Simulation summary

According to DFT-HSE06, monoclinic Al2GaB2P5 (Cm, No. 8) has a mean distance from Al to its 4 nearest neighbours of 2.330 Å and a mean distance from Ga to its 4 nearest neighbours of 2.320 Å.
At the DFT (LDA) level, rhombohedral Sb2Te3 (R-3m) (+1.6% uniaxial strain along [1-100], other dimensions held) shows an energy relative to the unstrained cell of 2.085 meV/atom and a uniaxial stress, positive in tension of 1.303 GPa.
At the DFT-HSE06 level, hexagonal HfZrAl (P63/mmc, No. 194) shows a calculated band gap of 0.00 eV.
According to DFT-PBEsol, YNi4Al (Cmmm) (remark: without LO-TO splitting) has a highest zone-center phonon frequency of 404 cm⁻¹.
According to DFT-HSE06, cubic double perovskite strontium aluminum tantalate (at 5 gigapascals) has a calculated band gap of 5.25 eV.
At the DFT-PBEsol level, B2 LaCd (remark: without LO-TO splitting) shows a highest zone-center phonon frequency of 102 cm⁻¹.
At the HSE12 level, orthorhombic TaWMo (Amm2, No. 38) shows a density of states within about 0.2 eV of the Fermi level of 0.369 states/eV per atom.
At the mBEEF level, NbGe2 (I4/mmm) shows a density of states within about 0.2 eV of the Fermi level of 0.300 states/eV per atom and a mean Fermi velocity of 7.121 10⁵ m/s.
According to DFT-PBEsol, trigonal CdGeTeO6 (P312, No. 149) has a static dielectric constant of 11.3.
According to GW (G0W0@PBEsol), monoclinic ordered AlP0.5As0.5 (P21/m, No. 11) (cell parameters taken from Ga2PAs) has a calculated band gap of 0.74 eV.
At the evGW0@PBEsol level, rhombohedral CdGaAsS (R3m, No. 160) (-2% equibiaxial strain in (0001)) shows a calculated band gap of 1.43 eV.
According to PET-MAD-S 1.6 (machine-learned potential), monoclinic ordered Mg0.5Cd0.5Te (Pm, No. 6) has a formation energy of -0.76 eV per atom.
According to HSE12s, orthorhombic ordered Cs0.2Rb0.8I (Immm, No. 71) has a mean electron effective mass of 0.35 electron masses.
At the DFT-PBEsol level, hexagonal CaRu3B2 (P6/mmm, No. 191) shows a resistivity times mean free path, ρλ (in the basal plane) of 10.79 10⁻¹⁶ Ω m², a resistivity times mean free path, ρλ (along c) of 4.436 10⁻¹⁶ Ω m², a Poisson's ratio (Hill average) of 0.341, a longitudinal speed of sound in a polycrystal of 6.403 km/s, a transverse speed of sound in a polycrystal of 3.145 km/s and an elastic Debye temperature of 448.4 K.
At the DFT-r2SCAN level, HfZr3N4 (Pmmm) shows an elastic Debye temperature of 621.8 K.
According to DFT-r2SCAN, tetragonal ScCuOSe (P4/nmm, No. 129) has a calculated smallest direct gap of 1.758 eV.
At the rVV10 level, tetragonal MnFeS2 (P-4m2, No. 115) (remark: doubtful) shows a formation energy of -0.58 eV per atom.
According to DFT-PBEsol, tetragonal LaRu2Ga2B (P4/mmm, No. 123) has a lowest optical phonon at the zone centre (negative if imaginary) of 91.28 cm⁻¹, a resistivity from phonons at 300 K (in the basal plane) of 25.62 μΩ cm, a resistivity from phonons at 300 K (along c) of 22.12 μΩ cm, an electron-phonon coupling constant λ of 0.156 and an electrons' mean free path at 300 K of 12.62 nm.
According to DFT-PBEsol, tetragonal CaIr2SiGe (I4mm, No. 107) (+2% equibiaxial strain in (100)) has a volume of 17.5 Å³ per atom.
At the OFR2 level, TaMo6 (R-3m) (+2% biaxial strain in the (0001) plane) shows a density of states within about 0.2 eV of the Fermi level of 0.524 states/eV per atom, an energy relative to the unstrained cell of 14.92 meV/atom and a mean in-plane stress, positive in tension of 7.802 GPa.
According to r2SCAN+rVV10+SOC, monoclinic InGa2Te2Se (Cm, No. 8) has a calculated band gap of 1.16 eV.
According to DFT-HSE06, alpha-strontium metasilicate (-1.6% equibiaxial strain in (100)) has a calculated smallest direct gap of 6.545 eV, an energy relative to the unstrained cell of 3.878 meV/atom and a mean in-plane stress, positive in tension of -2.647 GPa.
According to DFT-PBEsol, trigonal SrRu2O6 (P-31m, No. 162) (+0.8% equibiaxial strain in (10-10)) has an energy relative to the unstrained cell of 0.654 meV/atom and a mean in-plane stress, positive in tension of 0.959 GPa.
According to rVV10, ZrSe5 (Cmcm) (-1.6% uniaxial strain along [001]) has a calculated band gap of 0.00 eV.
According to DFT-r2SCAN, tetragonal HfRh2Ni (P4/mmm, No. 123) (remark: without LO-TO splitting) has a highest zone-center phonon frequency of 227 cm⁻¹.
According to PET-OMAD-S (machine-learned potential), LiNi2P2 (I4/mmm) has a volume of 12.6 Å³ per atom. Experiment gives it a volume of 13.04 Å³/atom (diffraction).
At the DFT-PBEsol level, tetragonal ordered Ga0.25Al0.75Sb (P-4m2, No. 115) shows a calculated smallest direct gap of 0.847 eV.
According to DFT-PBEsol, tetragonal TaNbPdNi (P4mm, No. 99) has a resistivity times mean free path, ρλ (mean over directions) of 11.65 10⁻¹⁶ Ω m², a resistivity times mean free path, ρλ (in the basal plane) of 10.30 10⁻¹⁶ Ω m², a resistivity times mean free path, ρλ (along c) of 15.81 10⁻¹⁶ Ω m² and a Poisson's ratio (Hill average) of 0.370.
At the DFT-r2SCAN level, BiAlPAs (P-4m2) shows a density of states within about 0.2 eV of the Fermi level of 0.148 states/eV per atom.
At the DFT-r2SCAN level, cubic Cd3Sn (Pm-3m, No. 221) shows a shear modulus (Hill average) of 4.86 GPa, a Young's modulus (Hill average) of 14.15 GPa, a Drude plasma energy (mean over directions) of 9.444 eV, a resistivity times mean free path, ρλ (mean over directions) of 7.844 10⁻¹⁶ Ω m², a Poisson's ratio (Hill average) of 0.455 and a longitudinal speed of sound in a polycrystal of 2.693 km/s.
According to optB86b-vdW, tetragonal TaW2N3 (P4/mmm, No. 123) has a density of states within about 0.2 eV of the Fermi level of 0.239 states/eV per atom.
At the PET-MAD-S 1.6 (machine-learned potential) level, CaZnCl4 (I41/a) shows a bulk modulus of 43 GPa.